Calculated properties

| Formula | Space group | Case | expt. | Functional | Volume [Å3/atom] |
|---|---|---|---|---|---|
| FeSb$_{2}$ | Pnnm | no spin | FeSb2 (Pnnm): volume 20.32 Å³/atom (diffraction) | DFT-r2SCAN | 19.8 |
| D019 Fe$_{3}$Ga | - | - | Fe3Ga (Pm-3m): volume 12.67 Å³/atom (diffraction) | DFT-r2SCAN | 12.2 |
| NaInO$_{2}$ | R-3m | - | - | DFT-r2SCAN | 12.4 |
| Fe$_{9}$Ga$_{7}$O$_{24}$ | P1 | - | - | DFT-r2SCAN | 10.4 |
| Nb$_{3}$Al$_{2}$ | P4/mbm | - | - | DFT-r2SCAN | 17.1 |
| inverse trirutile Cr$_{2}$WO$_{6}$ | - | - | volume 10.35 Å³/atom (diffraction) | r2SCAN+U | 10.4 |
| FeScW$_{2}$O$_{8}$ | P-1 | - | - | r2SCAN+U | 11.5 |
| ordered Mg$_{0.5}$Cd$_{0.5}$Se$_{0.5}$S$_{0.5}$ | P3m1 | - | - | HSEsol | 25.1 |